Simulation summary

| compound | space group | system | method | remark | result | observed |
|---|---|---|---|---|---|---|
| K2NiF4-type barium orthostannate | - | [110] axis strained uniaxially by -1% | r2SCAN | - | volume 16.4 Å³/atom | unstrained Ba2SnO4 (I4/mmm): volume = 16.17 Å³/atom (diffraction) |
| Sc6Ga2N | Fm-3m | - | revTPSS | - | calculated band gap 0.00 eV | - |
| Sr5Pt4 | C2/m | - | MACE-MPA-0 (machine-learned potential) | - | lowest optical phonon at the zone centre (negative if imaginary) 38.70 cm⁻¹ | - |
| Rh6TiHf | P4/mmm, tetragonal | +1.2% biaxial strain parallel to (001) | PBEsol | - | volume 14.4 Å³/atom | - |
| In2ZnZr3 | P4/mmm, tetragonal | - | SG4 | - | bulk modulus 106 GPa | - |
| CI3F3Ge | C2/m | - | HSE06+D3 | - | calculated band gap 3.32 eV | - |
| GaAl2LuN4 | Cmmm, orthorhombic | - | PBEsol | - | hole mass (harmonic mean over directions) 0.583 m_e; shear modulus (Hill average) 134.1 GPa; Young's modulus (Hill average) 335.6 GPa; Poisson's ratio (Hill average) 0.251; longitudinal speed of sound in a polycrystal 7.387 km/s | - |
| Ga4AgPd3Ca2 | P-4m2, tetragonal | -0.5% biaxial strain parallel to (001) | r2SCAN | doubtful | energy relative to the unstrained cell 0.204 meV/atom | - |
| Ca2VO3 | Immm | - | r2SCAN | - | formation energy -2.88 eV/atom | - |
| Bi4S3Te3 | Cm | +3% biaxial strain in the (0001) plane, other dimensions held | r2SCAN+D3(BJ) | - | hole mass (harmonic mean over directions) 0.882 m_e; energy relative to the unstrained cell 16.67 meV/atom; mean in-plane stress, positive in tension 2.801 GPa | - |
| AlInZnZr | Pmmm, orthorhombic | - | MS-B86bl | - | volume 18.3 Å³/atom | - |
| FeMnSe2 | P-4m2, tetragonal | - | LDA | doubtful | volume 17.2 Å³/atom | - |